{"compound": "LiC", "space_group": "Immm", "system": "Ga incorporated on the C sublattice, -1.5% biaxial strain in the (100) plane, 1/16 doping", "method": "mBJ", "maximum local spin moment [μB]": 0.156}
{"compound": "CsCrCl3", "space_group": "C2/m", "method": "DFT-r2SCAN", "remark": "not the ground state", "maximum local spin moment [μB]": 3.405, "experimental value": "CsCrCl3 (phase not stated): ordered moment 3.2 μB (for Cr, neutron diffraction)"}
{"compound": "magnesium metavanadate", "space_group": "C2/m", "system": "neutral O vacancy (3-fold site), supercell of 27 atoms", "method": "DFT-PBE", "remark": "doubtful", "maximum local spin moment [μB]": 1.272}
{"compound": "TiNbO4", "space_group": "I-4m2", "method": "DFT-PBEsol", "maximum local spin moment [μB]": 0.443}
{"compound": "graphite (carbon)", "space_group": "P63/mmc", "system": "neutral vacancy (site 2 of 2), supercell of 36 atoms", "method": "DFT-r2SCAN", "maximum local spin moment [μB]": 0.236}
{"compound": "CrBr2Cl", "system": "sheet", "method": "DFT-PBEsol", "maximum local spin moment [μB]": 2.875}
{"compound": "GeCrTe3", "space_group": "R-3", "system": "isolated sheet, 1-layer-thick film", "method": "PBE+D3(BJ)", "maximum local spin moment [μB]": 2.821}
{"compound": "manganese thiophosphate", "space_group": "C2/m", "system": "isolated sheet, 1-layer-thick film", "method": "rev-vdW-DF2", "remark": "not the ground state", "maximum local spin moment [μB]": 4.277}
{"compound": "Cs2Mn3S4", "space_group": "Ibam", "method": "DFT-PBEsol", "remark": "not the ground state", "maximum local spin moment [μB]": 4.261}
{"compound": "zinc monoxide", "system": "(110) slab, ~9 Å thick, outermost Zn replaced by Ni", "method": "HSEsol", "maximum local spin moment [μB]": 1.692}
{"compound": "HfVO4(110) surface", "space_group": "I41md", "system": "7.1 Å thick film", "method": "DFT-PBE", "maximum local spin moment [μB]": 1.287}
{"compound": "tolbachite (copper dichloride)", "method": "r2SCAN+D3(BJ)", "maximum local spin moment [μB]": 0.563, "experimental value": "ordered moment 0.5 μB (monoclinic layered, for Cu, 2 K, neutron powder diffraction)"}
{"compound": "zirconium titanate", "space_group": "P2/c", "system": "neutral Ti vacancy, supercell of 36 atoms", "method": "DFT-PBEsol", "maximum local spin moment [μB]": 0.678}
{"compound": "InTe", "system": "Cd substituting for In in a sheet, 1 in 18", "method": "r2SCAN+D3(BJ)", "maximum local spin moment [μB]": 0.083}
{"compound": "Mn2SeSO8", "space_group": "Amm2", "method": "rSCAN", "maximum local spin moment [μB]": 4.476}
{"compound": "TiGa3O6", "space_group": "R3", "method": "RPBE", "maximum local spin moment [μB]": 0.709}